We ran r2SCAN+D3(BJ) on NaBiS2 (I4_1/amd) (remark: doubtful: it includes the strain energy of another functional's geometry) and found that its relative total energy (P4/mmm phase taken as zero) is -65.88 meV atom⁻¹. When Zr3GeO8 (I-42m) (+1% strain along [100], no Poisson relaxation) is calculated with DFT-PBE, the mean distance to the closest neighbouring atom is 1.967 Å, the min. Zr–1NN distance is 2.058 Å and the d_max from Zr to its first coordination shell is 2.240 Å. We ran DFT-PBE on L12 Ag3In and found that its B_0 is 79 GPa. When Zn2HfGeO6 (R3) (at p = 4 GPa) is calculated with rev-vdW-DF2, the conduction-band effective mass is 0.31 mₑ. When BiInH6 (P4/mmm) (P4/mmm atomic arrangement with 33% mixed pairs) is calculated with DFT-PBEsol, the ρ_calc is 4.275 g/cc and the mean distance to the closest neighbouring atom is 1.973 Å. We ran DFT-PBE on Li4SiCO6 (C2) and found that its a-axis lattice constant is 5.564 Å, its lattice constant b is 9.392 Å, its cell parameter along the c axis is 5.344 Å, its ρ_calc is 2.132 g/cc, its mean distance to the closest neighbouring atom is 1.622 Å and its lattice parameter β (conventional cell) is 113.9 degrees. When TiTaGeSi3 (C2) (biaxially strained by -3.6% in the (100) plane) is calculated with PET-OMAD-S (machine-learned potential), the atomic volume is 13.7 Å³/atom. When TaNbCN (P-6) (-2% uniaxial deformation along [0001]) is calculated with PET-OMat-S (machine-learned potential), the atomic volume is 11.8 Å³/atom. When ordered Cs0.5Rb0.5 (P4/mmm) (biaxially strained by -2.4% in the (001) plane) is calculated with SevenNet-l3i5 (machine-learned potential), the atomic volume is 103.7 Å³/atom. When MnFe2CoNi8 (C2/m) is calculated with RPBE, the magnetic moment per atom is 1.30 μ_B/atom. When cubic GaN (+2.25% strain along [001], no Poisson relaxation) is calculated with r2SCAN+D3(BJ), the harmonic mean of the directional hole effective masses is 0.368 mₑ, the energy relative to the unstrained structure is 5.006 meV atom⁻¹ and the uniaxial stress (tension positive) is 6.594 GPa. When unstrained GaN (P63mc) is measured, the hole mass is 0.6 m_e (300 K). When FeAl (Pm-3m) is calculated with DFT (LDA), the Debye characteristic temperature from elastic data is 651.1 K. When Ga2NAs (Cm) ((001) biaxial strain, ε_∥ = +1%, ε_⊥ = 0) is calculated with vdW-DF-cx, the density of states within about 0.4 eV of the Fermi energy is 0.084 states/eV per atom, the energy relative to the unstrained structure is 2.213 meV atom⁻¹ and the average of the two in-plane principal stresses (tension taken as positive) is 2.040 GPa. We ran DFT-r2SCAN on HfMoN2 (P-6m2) and found that its density of states within about 0.2 eV of the Fermi energy is 0.401 states/eV per atom and its average electron speed at the Fermi level is 4.775 10⁵ m/s. When Pb2ZrTiO6 (P4/mmm) is calculated with r2SCAN+rVV10 (remark: doubtful), the conduction-band effective mass is 0.80 mₑ. We ran MACE-MPA-0 (machine-learned potential) on GaB2P3 (P3m1) and found that its stiffness matrix element C44 is 33.35 GPa, its polycrystalline Poisson's ratio ν (Hill average) is 0.315, its H_V (empirical estimate) is 6.980 GPa, its longitudinal sound speed in the polycrystalline material is 6.910 km/s, its isotropic aggregate V_S is 3.591 km/s and its Debye characteristic temperature from elastic data is 493.8 K. We ran DFT-PBEsol on ZrAg (R-3m) and found that its atomic volume is 19.2 Å³/atom. Experimentally, ZrAg (P4/nmm) has a volume of 19.85 Å³/atom (diffraction). When BaZnF4 (Cmc2_1) (+0.5% uniaxial deformation along [100]) is calculated with DFT-PBEsol, the lowest zone-center optical phonon frequency (negative if imaginary) is 49.60 cm-1, the ε_∞ (isotropic average) is 2.569 and the n_avg (long-wavelength limit, mean over directions) is 1.603. In experiments on unstrained BaZnF4 (Cmc21), the refractive index is 1.5215 (single crystal, greatest principal value, along c axis (A21am setting)). When ZrMoSiGe (Pmmm) (at p = 6 GPa) is calculated with rev-vdW-DF2, the density of states within about 0.2 eV of the Fermi energy is 0.553 states/eV per atom and the average electron speed at the Fermi level is 5.482 10⁵ m/s. When a sheet of HgSiS3 is calculated with DFT-PBE, the electronic density of states at the Fermi level N(E_F) is 0.353 states/eV per atom. When CrPtS4 (P2/m) (+0.75% uniaxial deformation along [001]) is calculated with DFT-PBE, the calculated energy gap is 0.00 eV. We ran DFT-PBE on YAgO2 (P6_3/mmc) ((0001) biaxial strain, ε_∥ = +3.6%, ε_⊥ = 0) (remark: without LO-TO splitting) and found that its highest Γ-point phonon frequency is 580 cm-1. We ran DFT (LDA) on Mg6CdZnS8 (Cmmm) and found that its atomic volume is 17.0 Å³/atom. We ran PET-OMat-S (machine-learned potential) on α-NaAlO2 (biaxially strained by -1.2% in the (0001) plane) and found that its energy relative to the unstrained structure is 3.509 meV atom⁻¹ and its average of the two in-plane principal stresses (tension taken as positive) is -4.896 GPa.